{"formula": "HfZr", "sg": "P-6m2, hexagonal", "xc": "PBEsol", "E_f [eV/atom]": 0.0}
{"formula": "lithium oxide", "sg": "Fm-3m, cubic", "xc": "MS2", "remark": "doubtful: it includes the strain energy of another functional's geometry", "E_f [eV/atom]": -1.8, "expt.": "formation enthalpy -142.4 kcal/mol (fluorite type, 298 K)"}
{"formula": "Zr3Ru3V2Si", "sg": "P-6", "xc": "PBE", "E_f [eV/atom]": -0.4}
{"formula": "SnGeSe4", "sg": "P2/m, monoclinic", "xc": "PET-OMat-S (machine-learned potential)", "remark": "doubtful: it includes the strain energy of another functional's geometry", "E_f [eV/atom]": -0.2}
{"formula": "Hf3SnS4Se2Te2", "case": "sheet", "xc": "PBE", "E_f [eV/atom]": -1.0}
{"formula": "TiTaGeSi3", "sg": "C2, monoclinic", "xc": "PBEsol", "E_f [eV/atom]": -0.6}
{"formula": "LiO4I", "sg": "I41/a, tetragonal", "xc": "LDA", "remark": "doubtful: it includes the strain energy of another functional's geometry", "E_f [eV/atom]": -1.0}
{"formula": "Mg2Y4Ni2CuAg", "sg": "Amm2, orthorhombic", "xc": "PET-OMat-S (machine-learned potential)", "E_f [eV/atom]": -0.4}
{"formula": "Al2NP", "sg": "P3m1", "xc": "LDA", "E_f [eV/atom]": -0.9}
{"formula": "Pt4Al2P3I3", "sg": "P3m1, trigonal", "xc": "PW91", "remark": "doubtful: it includes the strain energy of another functional's geometry", "E_f [eV/atom]": -0.3}
{"formula": "monoclinic lithium zirconate", "sg": "C2/c, monoclinic", "xc": "PBE", "E_f [eV/atom]": -2.7, "expt.": "formation enthalpy -1762.3 kJ/mol (298 K)"}
{"formula": "SiSSe", "sg": "Pc, monoclinic", "xc": "LDA", "E_f [eV/atom]": -0.6}
{"formula": "HfSnSe4", "sg": "C2/m, monoclinic", "xc": "LDA", "remark": "doubtful: it includes the strain energy of another functional's geometry", "E_f [eV/atom]": -0.8}
{"formula": "Sn2SSe3", "sg": "Pc, monoclinic", "xc": "optB88-vdW", "remark": "doubtful: it includes the strain energy of another functional's geometry", "E_f [eV/atom]": -0.4}
{"formula": "WGeSi", "sg": "I4mm, tetragonal", "xc": "AM05", "remark": "doubtful: it includes the strain energy of another functional's geometry", "E_f [eV/atom]": -0.2}
{"formula": "Hf4S4TeSe3", "sg": "Cm, monoclinic", "xc": "rev-vdW-DF2", "remark": "doubtful: it includes the strain energy of another functional's geometry", "E_f [eV/atom]": -1.5}
{"formula": "AuAgAl", "sg": "R3m, rhombohedral", "xc": "PBEsol", "E_f [eV/atom]": -0.2}
{"formula": "Hg5SSe2Te2", "sg": "R3m, rhombohedral", "xc": "PBE", "E_f [eV/atom]": -0.1}
{"formula": "Pt2GeSi", "sg": "Pmn21", "xc": "PET-OMat-S (machine-learned potential)", "E_f [eV/atom]": -0.6}
{"formula": "Cr2Mo2FeCoB4", "sg": "P2/m, monoclinic", "xc": "PBE", "E_f [eV/atom]": -0.4}
{"formula": "cubic cesium tin chloride", "xc": "WC", "remark": "doubtful: it includes the strain energy of another functional's geometry", "E_f [eV/atom]": -1.5}
{"formula": "Sn3PtSe2S6", "sg": "R-3m, rhombohedral", "xc": "PET-OMat-S (machine-learned potential)", "E_f [eV/atom]": -0.4}
{"formula": "Li18Si7Ge", "sg": "P3m1, trigonal", "xc": "r²SCAN", "remark": "doubtful: it includes the strain energy of another functional's geometry", "E_f [eV/atom]": -0.3}
{"formula": "Ta4Nb2AsPC4", "sg": "Cm, monoclinic", "xc": "r²SCAN", "E_f [eV/atom]": -0.3}
{"formula": "Sn3GeSe8", "sg": "P2/m", "case": "sheet, 1 layer", "xc": "PBE+D3(BJ)", "E_f [eV/atom]": -0.2}
{"formula": "ZrTa2Nb3N6", "sg": "Amm2", "xc": "PW91", "remark": "doubtful: it includes the strain energy of another functional's geometry", "E_f [eV/atom]": -1.2}
{"formula": "Ge5C3", "sg": "P-43m, cubic", "xc": "PET-OMat-S (machine-learned potential)", "E_f [eV/atom]": 0.6}
{"formula": "tin(IV) fluoride", "sg": "I4/mmm, tetragonal", "xc": "rev-vdW-DF2", "E_f [eV/atom]": -2.4, "expt.": "formation enthalpy -1171 kJ/mol"}
{"formula": "H16AsP3F4", "sg": "Cm, monoclinic", "xc": "LDA", "remark": "doubtful: it includes the strain energy of another functional's geometry", "E_f [eV/atom]": -0.6}
{"formula": "Ti2CuAl", "sg": "Cmmm", "xc": "MACE-MPA-0 (machine-learned potential)", "E_f [eV/atom]": -0.2}
{"formula": "Sc2AlInN4", "sg": "Pmmm, orthorhombic", "xc": "PBE", "remark": "doubtful: it includes the strain energy of another functional's geometry", "E_f [eV/atom]": -1.1}
{"formula": "AuGa2", "sg": "I4/mcm, tetragonal", "xc": "PBEsol", "remark": "doubtful: it includes the strain energy of another functional's geometry", "E_f [eV/atom]": -0.1}